Simulation summary

TiSnO₃ [Amm2] | PBE0 | computed band gap: 2.98 eV [measured: TiSnO3 (R-3): band gap = 1.82 eV (powder, diffuse reflectance)]
rock-salt KCl | PBE+D3(BJ) (remark: without LO-TO splitting) | highest zone-center phonon frequency: 147 cm⁻¹ [measured: highest zone-centre phonon = 145.4 cm⁻¹]
NiBr2 [R-3m], +1.6% biaxial strain in the (0001) plane | CHGNet 0.3.0+D3(BJ) (machine-learned potential) (remark: without LO-TO splitting) | highest zone-center phonon frequency: 148 cm⁻¹
AlInSe₃ [R3̄] | PBEsol | shear modulus (Hill average): 25.19 GPa | Young's modulus (Hill average): 67.60 GPa | elastic constant C11: 117.6 GPa | elastic constant C12: 59.93 GPa | elastic constant C13: 43.53 GPa | elastic constant C33: 113.4 GPa